DFT results

PBEsol predicts that LiAgCl2 (R-3m) (-1.6% uniaxial strain along [1-100]) (remark: without LO-TO splitting) has a highest optical phonon frequency at Γ of 279 cm-1. PET-OMat-S (machine-learned potential) predicts that CeLaSb₂Te₂ (P4mm) (remark: without LO-TO splitting) has a highest optical phonon frequency at Γ of 132 cm-1. PBEsol predicts that L12 Fe₃Al (remark: without LO-TO splitting) has a highest optical phonon frequency at Γ of 371 cm-1. MACE-MPA-0 (machine-learned potential) predicts that CoPdSi₂ (P2₁/m) (remark: without LO-TO splitting) has a highest optical phonon frequency at Γ of 353 cm-1. PET-OMat-S (machine-learned potential) predicts that HfV₄N₅ (I4/m) (remark: without LO-TO splitting) has a highest optical phonon frequency at Γ of 688 cm-1. LDA gives D019 YAl₃ (remark: without LO-TO splitting) a highest optical phonon frequency at Γ of 340 cm-1. r2SCAN predicts that TiSi (Cmmm) (remark: without LO-TO splitting) has a highest optical phonon frequency at Γ of 368 cm-1. CHGNet 0.3.0 (machine-learned potential) predicts that BaZrO₃ (Cmmm) (cell parameters taken from PbZrO₃) (remark: without LO-TO splitting) has a highest optical phonon frequency at Γ of 486 cm-1. When unstrained BaZrO3 (cubic perovskite, Pm-3m) is measured, the highest zone-centre phonon is 516 cm⁻¹ (single crystal, infrared reflectivity with Kramers-Kronig analysis).